Na2CaH2Cl2 (P4/mmm) was studied in r2SCAN+D3(BJ), where its computed bandgap energy equals 3.2 eV.
Experimentally, unstrained BN (hexagonal, P63/mmc) has a band gap of 6.0 eV. w-BN (P63mc) (+2% uniaxial strain along [11-20]) was studied in HSE06@PBE, where its computed bandgap energy equals 6.6 eV.
Sb2Se2Te (R-3m) was studied in HSE06@PBE, where its computed bandgap energy equals 0.5 eV.
Experimentally, unstrained Gd2O3 (bixbyite, Ia-3) has a band gap of 5.3 eV. Within PBE0, gadolinium(III) oxide (P-3m1) (in the La2O3 lattice) is found to have a computed bandgap energy of 5.6 eV.
Within DFT-LDA, TiSi2C3 (P3m1) (-1.5% biaxial strain in the (0001) plane) is found to have a computed bandgap energy of 1.0 eV.
Te2As2S (C2/m) (+2.4% biaxial strain in the (100) plane, other dimensions held) was studied in PBE0@PBE, where its computed bandgap energy equals 1.2 eV.
Mg2Pt (P6_222) (+2% (10-10) biaxial strain, out-of-plane dimension fixed) was studied in DFT (PBEsol), where its computed bandgap energy equals 0.0 eV.
ordered CaTi0.5Zr0.5O3 (P4/mmm) (under an applied pressure of 4 GPa) was studied in HSE06 hybrid DFT, where its computed bandgap energy equals 4.0 eV.
Measurements on Ag2CO3 (P21/m) find an optical gap of 2.36 eV (from a Tauc plot for an indirect gap, at an unstated temperature, by diffuse reflectance, on a powder). Within GW (G0W0@PBE), Ag2CO3 (P21/m) (-2.4% uniaxial strain along [010], other dimensions held) is found to have a computed bandgap energy of 1.8 eV.
Sn2GeSiO8 (I-4) was studied in HSE06@PBE, where its computed bandgap energy equals 3.4 eV.
Within r2SCAN0, HfGe2TiO8 (C2/m) is found to have a computed bandgap energy of 4.3 eV.
Within PBEsol0, MgZn5O6 (P-3m1) (uniaxially strained by -2% along [11-20]) is found to have a computed bandgap energy of 3.4 eV.